First-principles data

Crystal & Symmetry & Case & Theory & Mean atomic volume [Å3/atom] & experiment \\
\hline
ordered Zr$_{0.25}$Hf$_{0.75}$O$_2$ & C222 & - & DFT (PBE) & 14.3 & - \\
Sr$_2$BiNbO$_6$ & I4/m & - & MACE-MPA-0 (machine-learned potential) & 15.4 & - \\
YAgSTe & Pmm2 & - & WC & 24.6 & - \\
ordered Sn$_{0.25}$Ge$_{0.75}$ & I$\bar{4}$2d & - & PET-OMat-S (machine-learned potential) & 26.9 & - \\
PtPdGe & P-62m & - & MS2 & 15.0 & - \\
hexagonal MoP & - & - & DFT (PBE) & 14.5 & volume = 14.35 Å³/atom (diffraction) \\
CdSnS$_2$ & P4mm & - & rev-vdW-DF2 & 24.4 & - \\
TaVO$_4$ & Cmmm & (110)-layered antiferromagnetic order & DFT (PBE) & 11.3 & - \\
Pb$_2$SnTiO$_6$ & P4/mmm & - & DFT (PBE) & 13.3 & - \\
YNbCoAu & Amm2 & - & DFT (r2SCAN) & 18.8 & - \\
La$_2$Ag$_3$Cu$_3$Al$_4$ & Amm2 & - & DFT (PBE) & 18.9 & - \\
low cristobalite (SiO$_2$) & - & - & PET-MAD-S 1.6+D3(BJ) (machine-learned potential) & 13.7 & volume = 14.35 Å³/atom (diffraction) \\
Ge$_2$SiC & P3m1 & under an applied pressure of 0.5 GPa & GFN1-xTB (tight binding) & 17.9 & - \\
Nowotny–Juza LiMgAs & - & uniaxial strain ε = +0.75% along [001] & PBE+D2 & 19.2 & - \\
RuFe6 & C2/m & +1.5% uniaxial strain along [010] & PET-OMat-S (machine-learned potential) & 12.1 & - \\
Ga2AlP3 & P3m1 & +2.4% biaxial strain in the (0001) plane & DFT (r2SCAN) & 21.1 & - \\